PbBa₂As₂O₈ in P1 | RPBE (remark: doubtful: it includes the strain energy of another functional's geometry) | energy of mixing from Pb3As2O8 and Ba3As2O8 in the C2 structure -1.103 meV/atom
α-PbO2-type TiO₂, (010)-oriented surface, 8.2 Å thick | PBEsol | ionization potential 7.19 eV [measured: TiO2 (anatase, I41/amd): ionisation energy 7.3 eV (valence band maximum relative to vacuum)]
Fe2CoNi in P4/mmm, (110) surface, 6.1 Å film | PBEsol | largest spin moment on one atom 2.867 μB
NiSe in P4/nmm, two-dimensional (2D) nanosheet, 2 layers thick | PBE+D3(BJ) | density of states within about 0.2 eV of the Fermi level 1.222 states/eV per atom
La₂Mg₁₇ in P6₃/mmc | LAK | density of states within about 0.4 eV of the Fermi level 0.394 states/eV per atom
CoCsCl₃ in P6₃/mmc | r2SCAN | largest spin moment on one atom 2.600 μB [measured: ordered moment 3.11 μB (single crystal, for Co, neutron diffraction)]
WC-type NbN | PBEsol (remark: doubtful: it includes the strain energy of another functional's geometry) | formation energy -1.35 eV/atom [measured: NbN (phase not stated): formation enthalpy -1.218 eV/atom (298 K)]
B1 BaS, (001)-oriented surface, 19.3 Å thick | HSE06@PBE | calculated band gap 2.99 eV [measured: bulk BaS (Fm-3m): band gap 3.78 eV]
ordered W₀.₅Mo₀.₅Se₂ in P-6m2, neutral Se antisite on the W site, 24-atom host supercell | mBJ (remark: doubtful) | net spin moment of the cell 0.125 μB | largest spin moment on one atom 0.102 μB
ordered Hf₀.₅Zr₀.₅S₂ in C2/m, two-dimensional (2D) nanosheet, 1L nanosheet | HSE06@PBE | calculated smallest direct gap 2.209 eV
MoNa₂O₄ in Fd-3m, neutral missing O atom, pure-element reservoirs, 28-atom supercell | r2SCAN | formation energy 5.30 eV
ordered Sr₀.₅Ca₀.₅Te in P4/mmm | r2SCAN | lattice constant a 4.636 Å | lattice constant c 6.554 Å | density 4.515 g/cm³ | mean distance to the nearest neighbour 3.277 Å | shortest distance between two atoms 3.277 Å
HfO₂ in P4₂/nmc, (100)-oriented surface, 7.2 Å thick | rVV10 | electron affinity 2.40 eV [measured: HfO2 (phase not stated): electron affinity 2.7 eV]
θ-Al₂O₃ in C2/m, neutral O interstitial, supercell of 30 atoms, under aluminum-rich conditions | revPBE+D3 (remark: doubtful: it includes the strain energy of another functional's geometry) | formation energy 7.31 eV
hexagonal close-packed Sr, (10-10)-oriented surface, 14.5 Å thick | PBEsol | density of states within about 0.2 eV of the Fermi level 1.466 states/eV per atom
TiNbCN in R3m, (11-20) surface, 7.7 Å film | PBE | work function 3.51 eV
ordered YRe₂Si₀.₅Ge₀.₅C in Amm2 | revPBE | density of states within about 0.4 eV of the Fermi level 0.542 states/eV per atom
ordered HgSe₀.₅Te₀.₅ in P3m1, Zn on the Hg site (next to 1 Se and 3 Te), substituted fraction x = 1/18 | PBE | lattice constant a 4.550 Å | lattice constant c 7.457 Å | mean distance from the doped site to its 4 nearest neighbours 2.638 Å | change in volume per atom -1.309 %
delafossite InAgO₂ | HSEsol | calculated band gap 1.55 eV [measured: band gap 1.92 eV (α, delafossite)]
CdPbSeTe in R3m | PBE | lattice constant a 4.377 Å | lattice constant c 21.15 Å
ordered Ga₀.₅Al₀.₅Sb in P3m1, neutral missing Al atom (site 3 of 3), 36-atom host supercell | PBE (remark: doubtful) | net spin moment of the cell 0.970 μB
Al3In in I4/mmm, (100) surface, 10.5 Å film | LDA (remark: doubtful: it includes the strain energy of another functional's geometry) | surface energy 0.89 J/m2
GaCo₃Fe₂ in P4/mmm | PBEsol | lattice constant a 2.826 Å | lattice constant c 8.377 Å
In₄Ba, (100) surface slab, approx. thickness 7 Å, Al instead of the outermost In | PBEsol | work function 3.72 eV
Bi₂Sb₄Te₉ in P1, neutral missing Bi atom (site 2 of 2), pure-element reservoirs, 30-atom supercell | LDA (remark: doubtful: it includes the strain energy of another functional's geometry) | formation energy 2.10 eV
WTaSi₄ in Cmmm, neutral Ta antisite on the W site, pure-element reservoirs, 36-atom supercell | PBE (remark: doubtful: it includes the strain energy of another functional's geometry) | formation energy -0.22 eV
Bi₃Pt₂Sb in R-3 | r2SCAN (remark: doubtful: it includes the strain energy of another functional's geometry) | formation energy -0.31 eV/atom
Fe3Ge in Pm-3m, (111) surface, 4.2 Å film | PBE | density of states within about 0.2 eV of the Fermi level 1.065 states/eV per atom | spin polarisation near the Fermi level -51.78 % | largest spin moment on one atom 2.325 μB
rutile VO₂ in P4₂/mnm, (100)-oriented surface, 11.3 Å thick | PBE | density of states within about 0.2 eV of the Fermi level 0.649 states/eV per atom
OsS₂ in Pnnm | PBEsol | volume 15.2 Å³/atom [measured: OsS2 (Pa-3): volume 14.79 Å³/atom (diffraction)]
CSi₂ in P-3m1, (10-10)-oriented surface, 8.3 Å thick | PBEsol | surface energy 1.39 J/m2
ordered ScAuSn₀.₅Ge₀.₅ in P-4m2, neutral missing Sc atom (site 1 of 2), pure-element reservoirs, 24-atom supercell | r2SCAN (remark: doubtful) | formation energy 3.54 eV